DFT results

DFT (PBE) gives RbHgSe in Cmcm a V/N of 36 Å^3/atom.
MACE-MPA-0 (machine-learned potential) gives BeZnS2 in P3m1 (+3% biaxial strain in the (0001) plane, other dimensions held) an E_strained − E_unstrained of 16.74 meV per atom and a ⟨σ_∥⟩ (tension positive) of 4.873 GPa.
rVV10 predicts that InAlSn4N2 in P-6m2 (remark: doubtful) has a density of states at the Fermi level of 0.367 states/eV per atom.
DFT-LDA predicts that ordered Hf0.5Zr0.5O2 in P-4m2 has a theoretical bandgap energy of 4.2 eV.
DFT (PBE) predicts that ordered Sn0.5Si0.5C in P-4m2 (+0.8% biaxial strain in the (001) plane) has a V/N of 13 Å^3/atom.
PBE+D3(BJ) gives ordered MoS1.5Se0.5 in C2/m (+1.6% biaxial strain in the (100) plane, other dimensions held) an average nearest-neighbor distance of 2.430 angstrom, a minimum distance from S to its nearest neighbors of 2.406 angstrom and a longest S–neighbour distance in the first coordination sphere of 2.416 angstrom.
EAM (force field) predicts that Ru (+1% biaxial strain in the (0001) plane) has a lowest zone-centre optic mode frequency (negative when imaginary) of 180.6 cm⁻¹.
GW (G₀W₀@PBE) predicts that ordered In0.5Al0.5Sb in P3m1 has a theoretical min. direct gap of 0.729 eV.
PET-OMat-S (machine-learned potential) predicts that Ni7Si4 in P-6m2 has a V/N of 11 Å^3/atom.
PET-OMat-S (machine-learned potential) gives matlockite-type BaFCl in P4/nmm (+1.6% biaxial strain in the (001) plane) a V/N of 25 Å^3/atom. Experiment gives unstrained BaFCl (P4/nmm) a volume of 23.56 Å³/atom (diffraction).
LDA (VWN) predicts that cubic Laves phase LaAl2 in Fd-3m has an electronic density of states near the Fermi level (within about 0.2 eV) of 0.648 states/eV per atom.
PBE+U predicts that AgCuCo2F6 in P21/m has a V/N of 13 Å^3/atom.
PET-OMat-S (machine-learned potential) predicts that Cr3MnGaIn in P4mm has a lowest zone-centre optic mode frequency (negative when imaginary) of 98.48 cm⁻¹.
DFT (PBE) gives KAuO2 in Cmcm a longest K–neighbour distance in the first coordination sphere of 2.916 angstrom.
HSE06 hybrid DFT gives a sheet of Mo3S5Te (remark: doubtful) a conduction band minimum below the vacuum level of 3.4 eV.
WC gives 2H-SiC in P63mc (-2.25% uniaxial strain along [11-20]) an average electron effective mass of 0.35 m_0. As measured, unstrained SiC (α, wurtzite, P63mc) has an electron mass of 0.6 m_e.
DFT (PBEsol) predicts that BeCdSSe in R3m has an elastic-constant Debye temperature T_D of 294.4 K.
DFT (PBEsol) gives a 2D sheet of Sb2S3 a conduction band minimum below the vacuum level of 5.2 eV.
DFT (PBE) gives Ba2AlTaO6 in P4/mmm a formation energy from the elements of -3.0 eV atom⁻¹.
r2SCAN+rVV10 predicts that SnSSe in P-3m1 (+1% biaxial strain in the (0001) plane) has a theoretical bandgap energy of 0.9 eV. In the lab, SnSSe (alloy, P-3m1) shows a band gap of 1.59 eV (nanostructure, diffuse reflectance).
RPBE predicts that BaAu3Ga4 in P4/mmm has a formation energy from the elements of -0.5 eV atom⁻¹.
DFT (PBEsol) predicts that NiSn4 in Ccce has a formation energy from the elements of -0.2 eV atom⁻¹.
HSE03 gives Ba2HfRuO6 in P4/mmm (-0.8% biaxial strain in the (001) plane) (remark: not the ground state; doubtful: the k-mesh, or the interpolation on it, may be too coarse) a maximum spin magnetic moment on a single atom of 1.537 Bohr magnetons.
DFT (PBEsol) gives ZrNb3 in Cmmm (+1.2% biaxial strain in the (001) plane) an electronic density of states near the Fermi level (within about 0.2 eV) of 1.587 states/eV per atom, an average Fermi velocity of 3.556 10⁵ m/s, an E_strained − E_unstrained of 0.900 meV per atom and a ⟨σ_∥⟩ (tension positive) of 1.000 GPa.